Computed values

formula; space group; case; experiment; functional; remark; result
LuInO2Se; #10; at 10 gigapascals; -; MACE-MPA-0 (machine-learned potential); -; volume 16.8 Å³ per atom
PdFe2CoNi8; #123; -; -; DFT (PBE); -; "density 9.019 g/cm³; mean distance to the nearest neighbour 2.492 Å; lattice constant a 3.583 Å; lattice constant c 10.71 Å; mean distance from the Pd site to its 12 nearest neighbours 2.572 Å"
ZrSe2 (zirconium diselenide); #164; -; smallest direct gap 1.61 eV; HSE06 hybrid DFT; doubtful: the step to a band edge, which was taken from another method's bands, may not hold here; theoretical smallest direct gap 1.684 eV
Li2MnF4; Cmmm; +2% biaxial strain in the (001) plane, other dimensions held; -; DFT (PBEsol); -; "mean distance to the nearest neighbour 1.919 Å; shortest distance from Li to its first shell of neighbours 1.862 Å; longest distance from Li to its first shell of neighbours 1.972 Å"